Simulation summary

Formula  Symmetry  Case  Method  Computed band-gap energy [eV]  experiment
cubic Zn$_{2}$Mn$_{6}$CN  Fm$\bar{3}$m  -  GGA-PBEsol  0.00  -
trigonal Ti$_{3}$SbGa$_{2}$N$_{2}$  P3m1  -  r2SCAN+SOC  0.00  -
monoclinic CaSb$_{2}$S$_{3}$O  Cm  -  DD-RSH-CAM  2.47  -
cubic PbPt$_{3}$  Pm$\bar{3}$m  on the lattice of Pt3Al  HISS+SOC  0.00  -
monoclinic silver antimonate (AgSbO$_{3}$)  C2/m  -  HSE  1.69  AgSbO3 (phase not stated): band gap = 2.4 eV
orthorhombic Na$_{2}$SICl$_{3}$Br$_{2}$  Fmm2  -  HSE  2.05  -
β-tellurium trioxide  -  -4.5% biaxial strain in the (11-20) plane, other dimensions held  r2SCAN0+SOC  4.77  unstrained TeO3 (R-3c): optical gap = 3.1 eV (at an unstated temperature, by diffuse reflectance)
rhombohedral Al$_{3}$NiTi$_{2}$  R$\bar{3}$m  -  HISS  0.00  -
cubic BiInY$_{6}$CO  F$\bar{4}$3m  -  HSE12  0.00  -
tetragonal InSc$_{2}$LaN  P4/mmm  -  HISS  0.00  -
LuBi2O4Cl  P4/mmm  -  r²SCAN  1.83  -
GaBiTeSe  Cm  -  HSE  0.49  -
rhombohedral tungsten disulfide  -  -  r2SCAN+rVV10  1.17  optical gap = 2.07 eV (3R)
L12 SnPd$_{3}$  -  -0.75% biaxial strain in the (111) plane  HSE  0.00  -
C40 tungsten disilicide  -  -  HSE  0.42  WSi2 (hexagonal, P6222): band gap = 0.4 eV (film, resistivity vs temperature)
orthorhombic ordered Ga$_{0.2}$Al$_{0.8}$N  Imm2  +0.5% uniaxial strain along [100]  LDA  3.18  -